Compound  Space group  Case  Method  Mean atomic volume [Å3/atom]  measured
TiWO5  I4mm  at 12 GPa  DFT-PBE  16.1  -
ordered Sn0.25Ge0.375Si0.375  Pm, #6  -  PET-OMat-S (machine-learned potential)  25.4  -
InGa4YN6  P3m1  -0.5% biaxial strain in the (0001) plane  DFT-PBEsol  13.0  -
wurtzite CdTe  P63mc  started as Cmc21  MACE-MPA-0 (machine-learned potential)  36.9  CdTe (F-43m): volume = 34.01 Å³/atom (diffraction)
Ni2PdPtSi2  P3m1, #156  -  DFT (LDA)  12.8  -
ordered WS0.75Se1.25  P3m1, #156  -1.5% (0001) biaxial strain  PBE+D3(BJ)  18.4  -
LiTi  P4/nmm, #129  -  PET-OMat-S (machine-learned potential)  18.4  -
NbV5C3N3  P3m1, #156  -  MACE-MPA-0 (machine-learned potential)  9.3  -
ordered Sn0.25Ge0.75O2  Cmmm, #65  -  SevenNet-0 (machine-learned potential)  10.4  -
InN (indium nitride)  -  -1% (11-20) biaxial strain  SevenNet-l3i5+D3(BJ) (machine-learned potential)  15.6  unstrained InN (P63mc): volume = 15.39 Å³/atom (diffraction)
Ni2AuAg  Pmm2  -2% uniaxial strain along [100]  MACE-MPA-0 (machine-learned potential)  14.6  -
InAc3  P63/mmc, #194  -  PET-OMat-S (machine-learned potential)  38.6  -
B1 hafnium nitride  -  -  DFT (LDA)  11.1  volume = 11.53 Å³/atom (diffraction)
ordered Ba0.2Sr0.8  R-3m, #166  -  DFT-r2SCAN  58.4  -
WMo4As4P  Cm  +1.6% biaxial strain in the (001) plane  PET-MAD-S 1.6 (machine-learned potential)  16.2  -
InAg4Y  F-43m, #216  -  DFT (LDA)  18.7  -